Q: What does DD-RSH-CAM with spin-orbit coupling give for Cd₃ZnS₄ in I4̄2m?
A: The calculated band gap is 2.93 eV.

As measured, Sb2Te3 (R-3m) has a band gap of 0.3 eV (rhombohedral).
Task: estimate the HSE06 result for rhombohedral antimony tritelluride in R3̄m (remark: without spin-orbit coupling).
Answer: calculated band gap 0.43 eV

Task: estimate the r2SCANh result for Mg₈Cd₄Zn₃SnS₁₆ in I4̄m2.
Answer: calculated band gap 1.69 eV

Q: What does r2SCAN give for Hf3Tc2In in P4/mmm?
A: The calculated band gap is 0.00 eV.

Task: estimate the HSE06 result for WSi₁₅C₁₆ in Cm.
Answer: calculated band gap 1.55 eV

Task: estimate the HSE06 result for InRe4C14O14I3 in C2/c.
Answer: calculated band gap 2.58 eV

Q: What does r2SCANh give for Be₂SeS in P4̄m2?
A: The calculated band gap is 3.52 eV.

Q: What does HSE06 give for Zn₂GeSiN₄ in P2₁?
A: The calculated band gap is 4.20 eV.

Task: estimate the HSE06 result for Ba₁₂La₈Ti₈Nb₇SbO₆₀ in P3m1.
Answer: calculated band gap 4.05 eV

Task: estimate the r2SCAN result for TiV₂N in C222₁.
Answer: calculated band gap 0.00 eV

Q: What does PBEsol give for V₄Cr₅ in I4/mmm?
A: The calculated band gap is 0.00 eV.

Task: estimate the HSE06 result for Cu2HgGeTe3S in Cm.
Answer: calculated band gap 0.36 eV

Task: estimate the r2SCAN+rVV10 result for SrPb3S4 in Cmmm.
Answer: calculated band gap 0.97 eV

Q: What does PBE0 give for SrMnHf₇O₁₆ in P1?
A: The calculated band gap is 5.84 eV.

Task: estimate the HSE06 result for Al₄CON₂ in I4̄2m.
Answer: calculated band gap 3.02 eV

Task: estimate the HSE06 result for Ge₂As₂Se₅ in P3̄m1.
Answer: calculated band gap 0.78 eV

Task: estimate the r2SCAN result for antiperovskite Sc₃InN.
Answer: calculated band gap 0.00 eV

Task: estimate the DD-RSH-CAM with spin-orbit coupling result for ZnAlBS₄ in I4̄.
Answer: calculated band gap 4.64 eV

Q: What does r2SCAN give for Pr₁₅InI₁₆O₈₀ in C2 (remark: 4f levels left out)?
A: The calculated band gap is 1.95 eV.

Task: estimate the r2SCAN result for SrMg₅Cu₂ in Immm.
Answer: calculated band gap 0.00 eV

Experimentally, CdZn3Se4 (alloy, F-43m) has a band gap of 2.46 eV (film, 15 K, photoluminescence).
Task: estimate the HSE06 result for CdZn₃Se₄ in P4̄3m.
Answer: calculated band gap 2.04 eV

Q: What does HSE06 give for GaAlN₂ in Pmc2₁?
A: The calculated band gap is 4.38 eV.

Q: What does r2SCAN+rVV10 give for Sb₃Se₄ in C2/m?
A: The calculated band gap is 0.00 eV.

Q: What does HSE06 give for Sr3CoON2 in P4/mmm?
A: The calculated band gap is 2.17 eV.